| formula | symmetry | case | functional | result | observed |
|---|---|---|---|---|---|
| stannite Cu$_{2}$ZnGeTe$_{4}$ | - | +1% (110) biaxial strain | HSE06 | theoretical minimum direct band gap 0.406 eV | - |
| Sr2Rh2Ni | Immm | - | PET-OMat-S (machine-learned potential) | average volume per atom 22.0 Å^3/atom | - |
| L12 CoPt$_{3}$ | - | parallel spin alignment | LDA (VWN) | magnetic moment 0.69 Bohr magnetons per atom | Co0.25Pt0.75 (Pm-3m): saturation moment per atom 0.7 μB |
| Al$_{3}$Mo$_{2}$Cu | P4/mmm | +2% equibiaxial strain in (001), other strain components zero | r²SCAN | avg. NN distance r$_{NN}$ 2.642 angstrom; shortest Mo–neighbor distance in the first coordination shell 2.497 angstrom; longest center-to-vertex distance in the Mo coordination polyhedron 2.872 angstrom | - |